Calculated properties

Compound & Symmetry & System & Method & Remark & Result & experimental value \\
\hline
Mn₃Sn & No. 194 & - & r²SCAN & - & total magnetic moment per atom 2.3 μ_B/atom & - \\
Bi2BrICl4 & - & sheet & PBEsol & doubtful & E_vac − E_VBM 7.3 eV & - \\
Zn₅Se₂Te₃ & No. 160 & - & r²SCAN & - & theoretical E_g 1.0 eV & - \\
BaRu₂P₂ & No. 139 & - & MACE-MPA-0 (machine-learned potential) & - & heat of formation -0.9 eV per atom & - \\
LuNbO₂Se₂ & No. 115 & at 8 GPa & LDA & - & unit cell dimension a 3.401 Å; unit cell dimension c 8.630 Å; D_calc 7.616 g cm⁻³; mean NN distance 2.218 Å; minimum first-shell distance around Se 2.399 Å; longest Se bond length in the first coordination shell 2.399 Å & - \\
Pb₃ZrHf₂O₉ & No. 38 & - & PBE & - & m_h* (harmonic average over directions) 0.560 m₀ & - \\
LaGaO3 & C2/m & - & SevenNet-l3i5 (machine-learned potential) & - & compression modulus 114 GPa & LaGaO3 (Pnma): bulk modulus 165 GPa (second-order Birch-Murnaghan fit to published V-P data) \\
VReSe4 & P-6m2 & on the lattice of WReSe4 & LDA & - & total magnetic moment per atom 0.0 μ_B/atom & - \\
Pb₂ZrTiO₆ & No. 123 & - & r²SCAN & doubtful & m_h* (harmonic average over directions) 0.487 m₀ & - \\
AgIn4 & C2/m & - & PBEsol & - & volume per atom 23 Å³ per atom & - \\
ScCu2InO4 & P-3m1 & - & PBE & - & isotropic shear modulus μ (Hill approximation) 41.39 GPa; VRH-averaged elastic modulus E 112.1 GPa; C11 182.6 GPa; C12 67.54 GPa; C13 94.72 GPa & - \\
AgPb & No. 221 & - & PBE & - & volume per atom 24 Å³ per atom & - \\
GaB₂N₃ & No. 44 & +1.6% biaxial strain in the (001) plane & HSE06@PBE & - & theoretical minimum direct energy gap 4.501 eV & - \\
BiSbTe₃ & - & free-standing 2D crystal, +1.6% biaxial strain in its plane & PBEsol & - & mean NN distance 3.048 Å; geometric thickness (center to center of the outermost atoms) 7.300 Å; minimum first-shell distance around Bi 3.046 Å; longest Bi bond length in the first coordination shell 3.229 Å & - \\
BaSrMg₄P₄ & No. 164 & - & PET-MAD-S 1.6 (machine-learned potential) & - & volume per atom 24 Å³ per atom & - \\
GeS & - & sheet & HSE06@PBE & - & theoretical minimum direct energy gap 2.460 eV & - \\